Calculations on Cl3 Cs2 Rb1 (space group #164) with hybrid DFT (HSE06) yield an E_form of -2.07 eV per atom. With HSE03, we obtain for Pb7 Pd5 (space group #107) a volume of 23.2 Å³ per atom. Calculations on strontium peroxide (space group #63) (biaxially strained by -1% in the (001) plane) with r2SCAN+D3(BJ) yield a total energy per atom referenced to zero strain of 1.622 meV atom⁻¹ and a direction-averaged in-plane stress σip (positive for tension) of -1.563 GPa. Calculations on 2H-gallium(II) sulfide with sX-LDA yield a frequency of the lowest Γ-point optical mode (negative values denote imaginary frequencies) of 27.30 1/cm. With WC, we obtain for Ga1 Hf1 V1 (space group #74) an electronic density of states near the Fermi level (within about 0.2 eV) of 0.961 states/eV per atom. Calculations on ZrTe (space group P-6m2) with r2SCAN+SOC yield an electronic density of states near the Fermi level (within about 0.2 eV) of 0.151 states/eV per atom and a mean magnitude of the group velocity on the Fermi surface of 2.936 10⁵ m/s. Calculations on ordered In₀.₂₅Ga₀.₇₅Sb₀.₅As₀.₅ (space group #156) with DFT (LDA) yield an electronic density of states near the Fermi level (within about 0.2 eV) of 0.037 states/eV per atom. Calculations on delta-gallia with r2SCAN+D3(BJ) (remark: without LO-TO splitting) yield a highest optical phonon frequency at Γ of 731 1/cm. Experiment gives Ga2O3 (monoclinic beta, C2/m) a highest zone-centre phonon of 766.7 cm⁻¹ (single crystal, 300 K, Raman scattering). Calculations on Cl8 Hf1 Th1 (space group #119) with r2SCAN+D3(BJ)-ATM yield a frequency of the lowest Γ-point optical mode (negative values denote imaginary frequencies) of 27.56 1/cm, a direction-averaged optical dielectric constant of 3.873, an orientationally averaged refractive index in the long-wavelength limit of 1.968 and a ne − no of -0.124. Calculations on Co4 Pd1 Pt1 (space group #10) (keeping the MnCo₄Pd lattice) with HSEsol yield a computed E_gap of 0.00 eV. With DFT-PBEsol, we obtain for zincblende magnesium telluride (-3.6% [001] uniaxial strain) a volume of 33.1 Å³ per atom. When unstrained MgTe (P63mc) is measured, the volume is 32.42 Å³/atom (diffraction). With HSE12s, we obtain for Ge1 Si2 Y2 (space group #71) a volume of 20.6 Å³ per atom.